First-principles data

In the lab, bulk Mo0.5W0.5S2 (alloy, 2H, P63/mmc) shows a smallest direct gap of 1.94 eV (80 K, reflectance spectroscopy). Calculations on a sheet of WMoS4 [Cm] (1 layer) with HSE06+D3 yield a computed direct band gap of 2.321 eV.
Calculations on cubic CoPt₃ [Pm3̄m, No. 221] with PET-OMat-S (machine-learned potential) yield a heat of formation of -0.07 eV/atom.